Simulation summary

Crystal & Space group & System & Functional & Remark & Result & lab value \\
\hline
rocksalt YSb & Fm-3m & - & AM05 & - & density of states N(E) averaged over approximately E_F ± 0.2 eV 0.149 states/eV per atom & - \\
FeMn2SO7 & Cm & - & DFT-r2SCAN & - & largest local spin magnetic moment μ_spin 4.270 Bohr magnetons & - \\
WZ AlAs & - & - & PET-MAD-S 1.6 (machine-learned potential) & - & elastic stiffness constant C44 31.80 GPa; ν (Hill average) 0.259; empirically estimated Vickers hardness 6.002 GPa; longitudinal wave velocity of the polycrystalline aggregate 5.758 km s⁻¹; transverse elastic wave velocity in the polycrystal 3.284 km s⁻¹; θ_D^el 382.3 K & AlAs (F-43m): longitudinal speed of sound = 5.7 km/s (approximate, derived from GaAs/AlAs superlattice line frequencies with elastic model, along growth axis, Raman folded acoustic phonons); AlAs (cubic, F-43m): Debye temperature = 417 K (300 K); AlAs (zincblende, F-43m): Poisson's ratio = 0.3, Knoop hardness = 505 kgf/mm² (300 K) \\
BiRuFe2O6 & R3 & - & DFT-PBEsol & not the ground state; doubtful: the run may have ended in a false, metastable or unconverged electronic or spin state & density of states N(E) averaged over approximately E_F ± 0.2 eV 0.836 states/eV per atom; electron spin polarization in an energy window around E_F -31.88 %; largest local spin magnetic moment μ_spin 3.325 Bohr magnetons & - \\
Nb4CN3 & Pmm2 & +2.25% shear strain between [100] and [001] & DFT-PBE & - & nearest-neighbor distance averaged over all atoms 2.196 Å; smallest first-neighbour distance of carbon 2.181 Å; maximum first-shell bond length around carbon 2.234 Å & - \\
Sr2ZrTiO6 & P4/mmm & - & rigid-ion Morse (force field) & - & Hill-averaged shear modulus G_H 97.40 GPa; polycrystalline Young's modulus (Hill) 246.3 GPa; elastic stiffness constant C11 309.0 GPa; elastic stiffness constant C12 117.4 GPa; elastic stiffness constant C13 94.98 GPa; elastic stiffness constant C33 333.8 GPa & - \\
Sc3InN4 & Cmmm & - & GW (G0W0@PBEsol) & - & computed minimum direct band gap 1.770 eV & - \\
Li3CrS4 & P-43m & - & DFT-PBEsol & - & density of states N(E) averaged over approximately E_F ± 0.2 eV 0.459 states/eV per atom; electron spin polarization in an energy window around E_F 100 %; Hill-averaged shear modulus G_H 5.23 GPa; polycrystalline Young's modulus (Hill) 13.77 GPa; elastic stiffness constant C11 31.12 GPa; elastic stiffness constant C12 3.08 GPa & - \\
Li2TaNbO6 & R-3 & -3% uniaxial strain along [11-20] & DFT-PBEsol & - & computed band gap 2.83 eV & - \\
SnPt2S6 & - & two-dimensional (2D) nanosheet & DFT-PBE & - & computed band gap 1.94 eV & - \\
wurtzite InN & - & - & PW91 & - & V/N 15.9 Å3/atom & volume = 15.39 Å³/atom (diffraction) \\
MgZnNBr & R3m & - & r2SCAN+rVV10 & - & computed minimum direct band gap 1.718 eV & - \\
InVC2 & R3m & +3% biaxial strain in the (11-20) plane & DFT-PBEsol & - & a 3.460 Å; c-axis length 16.78 Å; density 5.593 g/cm3; nearest-neighbor distance averaged over all atoms 1.958 Å; smallest first-neighbour distance of vanadium 1.807 Å; maximum first-shell bond length around vanadium 2.064 Å & - \\
Sc2InGaO6 & R3 & +1% biaxial strain in the (0001) plane & MACE-MPA-0 (machine-learned potential) & - & E_strained − E_unstrained 2.443 meV atom⁻¹; mean in-plane stress σ_∥ (positive = tensile) 3.269 GPa & - \\
ZrO2 & P42/nmc & +1.6% uniaxial strain along [100] & DFT (LDA) & - & computed band gap 3.89 eV & unstrained ZrO2 (tetragonal, P42/nmc): band gap = 5.8 eV \\
Rb2PtH4 & I4/mmm & on the lattice of K2PtH4 & DFT-PBEsol & - & computed minimum direct band gap 2.810 eV & - \\
Li2IrReO6 & R3 & -1% biaxial strain in the (0001) plane & DFT-PBEsol & doubtful: the gap is so narrow that the bands may be crossed or inverted & computed band gap 0.09 eV & - \\
PdIn3 & Immm & - & DFT-PBEsol & - & V/N 22.2 Å3/atom & - \\
PtTa4C4Sn & P3m1 & at 1.5 GPa & LAK & - & density of states N(E) averaged over approximately E_F ± 0.2 eV 0.553 states/eV per atom & - \\
Cs2LiInCl6 & Fm-3m & - & DFT-PBE & doubtful & static ε_r 29.3 & - \\
SnGeSiS6 & Cc & -3% biaxial strain in the (001) plane & DFT-PBE & doubtful & directional harmonic mean hole mass ⟨1/m_h*⟩⁻¹ 1.131 m0 & - \\
Al3P2As & P3m1 & - & r2SCAN+D3(BJ) & - & V/N 21.1 Å3/atom & - \\
HfCoNiSi2 & F222 & I-4m2 order & DFT-PBE & - & magnetization M 0.07 μB/atom & - \\
fluoroperovskite TlCaF3 & - & - & DFT (LDA) & - & Hill-averaged shear modulus G_H 27.50 GPa; polycrystalline Young's modulus (Hill) 72.77 GPa; elastic stiffness constant C11 144.8 GPa; elastic stiffness constant C12 30.46 GPa; elastic stiffness constant C44 16.02 GPa & - \\
Al2CS & R-3m & -0.5% uniaxial strain along [1-100] & SevenNet-l3i5 (machine-learned potential) & - & E_strained − E_unstrained 0.200 meV atom⁻¹; uniaxial stress (tension positive) -1.036 GPa & - \\
MgO & Fm-3m & -1.5% uniaxial strain along [110] & GW (G0W0@PBE) & - & computed band gap 6.96 eV & unstrained MgO (magnesia, Fm-3m): band gap = 7.8 eV \\
Cr2F3Cl3 & - & two-dimensional (2D) nanosheet, +1.6% uniaxial strain in its plane, at right angles to a shortest lattice vector & DFT-PBE & doubtful & CBM depth below vacuum 4.62 eV & - \\
La2SnN2S2 & P-6m2 & at 3 GPa & PET-OMAD-S (machine-learned potential) & - & V/N 19.5 Å3/atom & - \\
GeSb2S4 & R3m & - & r2SCAN+rVV10 & - & E_f -0.27 eV per atom & - \\
In4Al2P5Sb & Pm & -4.5% uniaxial strain along [001] & DFT-PBEsol & - & a 7.255 Å; cell length b 4.168 Å; c-axis length 9.649 Å; density 4.495 g/cm3; nearest-neighbor distance averaged over all atoms 2.441 Å; smallest first-neighbour distance of antimony 2.608 Å & - \\
In3GaN4 & P63mc & - & DFT-PBEsol & doubtful: it includes the strain energy of another functional's geometry & relative energy vs. the Pm polymorph -16.88 meV atom⁻¹ & - \\
Ti2W2Cu & Cm & - & DFT-PBEsol & - & V/N 15.1 Å3/atom & - \\